Calculated properties

| Crystal | Symmetry | lab value | Method | Atomic volume [Å^3/atom] |
|---|---|---|---|---|
| AgCd2AlS4 | I-42m | - | GGA-PBEsol | 22.6 |
| K<sub>3</sub>Nb(O<sub>2</sub>)<sub>4</sub> | I-42m, no. 121 | - | HSE | 15.6 |
| rocksalt GaTe | - | GaTe (C2/m): volume = 29.94 Å³/atom (diffraction) | r2SCAN+rVV10 | 24.7 |
| In<sub>17</sub>GaMo<sub>3</sub>O<sub>36</sub> | P1, no. 1 | - | HSE | 12.2 |